Simulation summary

| Crystal | Space group | Case | Theory | Volume per atom [Å3/atom] | experiment |
|---|---|---|---|---|---|
| Tm3Mn4Si4 | Immm | - | DFT-PBE | 16.5 | - |
| Pb2Si3C2Ge3 | R3m | - | DFT-PBE | 20.2 | - |
| cubic perovskite rubidium lead triiodide | - | - | DFT-r2SCAN | 50.8 | - |
| Al2PAs | P3m1 | - | DFT-PBEsol | 21.7 | - |
| La4Y2O9 | C2/m | -0.75% biaxial strain in the (100) plane | DFT-PBEsol | 14.9 | - |
| La3Ag3Si2Ge | P-6 | -0.5% biaxial strain in the (0001) plane | DFT-PBEsol | 21.9 | - |
| Zr3GeO8 | I-42m | +1.6% biaxial strain in the (001) plane | rigid-ion Morse (force field) | 11.4 | unstrained Zr3GeO8 (I-42m): volume 10.91 Å³/atom (diffraction) |
| YAl3Ga2N6 | P3m1 | - | DFT-PBE | 9.9 | - |